Computed values

## Hf1 S10 Zr4 in R-3m
PBE results
density: 4.691 g/cm³
mean distance to the nearest neighbour: 2.702 Å
lattice constant a: 4.420 Å
lattice constant c: 54.24 Å
mean distance from the S site to its 4 nearest neighbours: 2.708 Å

## Al2 Bi1 Lu1 O6 in R3, -1.2% (0001) biaxial strain
mBJ results
mean electron effective mass: 0.51 electron masses

## half-Heusler TaFeSb, +0.5% (001) biaxial strain
PET-OMat-S (machine-learned potential) results
volume: 18 Å³ per atom

## O6 Sb2 Sn1 in R3, R3 chemical order, 80% hetero-pairs
PBEsol0 results
remark: doubtful: it includes the strain energy of another functional's geometry
energy relative to the R3 order with 50% unlike pairs: -0.018 meV/atom

## InGaAlP3 in Imm2, on the lattice of InGaAlAs3
r2SCAN results
calculated smallest direct gap: 1.325 eV

## ZrWTe8 in P422, +1.6% uniaxial strain along [110]
PBEsol results
density of states within about 0.2 eV of the Fermi level: 0.290 states/eV per atom
energy relative to the unstrained cell: 1.559 meV/atom
uniaxial stress, positive in tension: 1.074 GPa

## Al2 Co1 Rh1 in P4/mmm, +0.75% [100] uniaxial strain
PBE results
volume: 13 Å³ per atom

## TiVC2 in R-3m
PBE results
density of states within about 0.4 eV of the Fermi level: 0.418 states/eV per atom

## Ge3 Si1 in P3m1
HSE06 results
calculated band gap: 0.6 eV

## Al1 Ga1 N2 in P4/mmm, +0.5% [110] uniaxial strain
HSE06@PBE results
calculated smallest direct gap: 3.375 eV

## Cd2 Se1 Te1 in P3m1, +0.8% (0001) biaxial strain
PET-OMAD-S+D3(BJ) (machine-learned potential) results
energy relative to the unstrained cell: 0.925 meV/atom
mean in-plane stress, positive in tension: 0.604 GPa

## Al1 Nb1 O8 Si2 in I-4m2
PBEsol results
hole mass (harmonic mean over directions): 1.742 m_e

## Br1 Cl1 K2 in R-3m, ε_biax = +1% in the (0001) plane, all other strains zero
r2SCAN results
mean electron effective mass: 0.42 electron masses

## Sb in Fm-3m
CHGNet 0.3.0 (machine-learned potential) results
volume: 27 Å³ per atom
expt.: volume = 24.49 Å³/atom (diffraction)

## Hf1 Nb1 O6 Pb2 in P4/mmm, +1.5% (100) biaxial strain
PBE results
remark: doubtful
density of states within about 0.2 eV of the Fermi level: 0.365 states/eV per atom

## Li2 Mg1 Pb1 in P6_3/mmc
LDA results
remark: doubtful: it includes the strain energy of another functional's geometry
formation energy: -0.3 eV per atom

## Cd1 Hg1 Mg2 Se4 in Pmm2
RPBE results
mean electron effective mass: 0.12 electron masses

## Al1 Ta1 in P4/mmm
SevenNet-l3i5 (machine-learned potential) results
remark: without LO-TO splitting
highest zone-center phonon frequency: 266 cm⁻¹

## sphalerite-type CdTe
PET-MAD-S 1.6 (machine-learned potential) results
volume: 35 Å³ per atom
expt.: volume = 34.01 Å³/atom (diffraction)

## Zr3VTi4Si8 in Pmm2
MACE-MPA-0 (machine-learned potential) results
lowest optical phonon at the zone centre (negative if imaginary): -80.76 cm⁻¹

## As1 B2 Ga1 Sb2 in Imm2
PBE results
hole mass (harmonic mean over directions): 0.166 m_e

## ErZnPb in F-43m
SevenNet-l3i5 (machine-learned potential) results
remark: not the ground state
lowest optical phonon at the zone centre (negative if imaginary): 108.9 cm⁻¹

## K2Bi2Fe2O7 in P-3m1
PBE+U results
formation energy: -1.7 eV per atom

## NiSi in Pmmn, +2.4% uniaxial strain along [010]
PBE results
lattice constant a: 2.968 Å
lattice constant b: 3.351 Å
lattice constant c: 4.713 Å
density: 6.148 g/cm³
mean distance to the nearest neighbour: 2.355 Å
shortest distance from Si to its first shell of neighbours: 2.355 Å
expt.: NiSi (Pmmn): a = 3.021 Å (synchrotron powder XRD, on the paper's own axes); unstrained NiSi (B31 (MnP type), Pnma): density = 5.86 g/cm³

## Ge2 Si5 Sn3 in Cm, +2% (001) biaxial strain
PBEsol results
volume: 25 Å³ per atom

## O2 Si1 in C2, -3% [010] uniaxial strain
BKS (force field) results
energy relative to the unstrained cell: 3.409 meV/atom
uniaxial stress, positive in tension: -1.975 GPa

## 4H-Cu in P63/mmc
PBE results
density of states within about 0.2 eV of the Fermi level: 0.312 states/eV per atom
mean Fermi velocity: 9.812 10⁵ m/s

## In1 N2 Sc1 in R-3m
PBE results
lattice constant a: 3.283 Å
lattice constant c: 15.75 Å
density: 6.366 g/cm³
mean distance to the nearest neighbour: 2.286 Å

## C6 Gd2 Ni21 in Fm-3m
PBE+U results
net magnetic moment: 0.5 μB per atom

## Ge2 Nb1 Si2 Ti1 in C2
PBEsol results
formation energy: -0.6 eV per atom

## Bi1 Cs3 in Fm-3m, pressurized to 2 GPa
LDA results
lattice constant a: 8.616 Å
density: 6.312 g/cm³
mean distance to the nearest neighbour: 3.731 Å
mean distance from the Bi site to its 8 nearest neighbours: 3.731 Å
expt.: Bi1 Cs3 (phase not stated) at ambient pressure: density = 5 g/cm³ (X-ray density)

## Bi2 Mn1 Te4, 2D sheet, +3% in-plane biaxial strain
SCAN results
ionization potential: 5.2 eV